Calculated properties

When rhombohedral In$_2$Te$_3$ (diindium tritelluride) (R$\bar{3}$c) (on the lattice of Sc2Te3) is calculated with r2SCAN, the electronic DOS in a window of about ±0.2 eV centered on the Fermi energy is 0.080 states/eV per atom.

We ran PBEsol on PtZn2Si (P63/mmc) (on the lattice of PtZn2Al) and found that its resistivity ρ at 300 K is 22.6 μΩ-cm.

We ran PBEsol on NaGeH (P21/m) and found that its calculated electronic band gap is 0.00 eV.

In the lab, CuAlBr4 (P-42c) shows an optical gap of 4.39 eV (powder, diffuse reflectance onset). We ran PBEsol0 on tetragonal CuAlBr$_4$ (copper(I) tetrabromoaluminate) (I$\bar{4}$) and found that its calculated electronic band gap is 4.89 eV.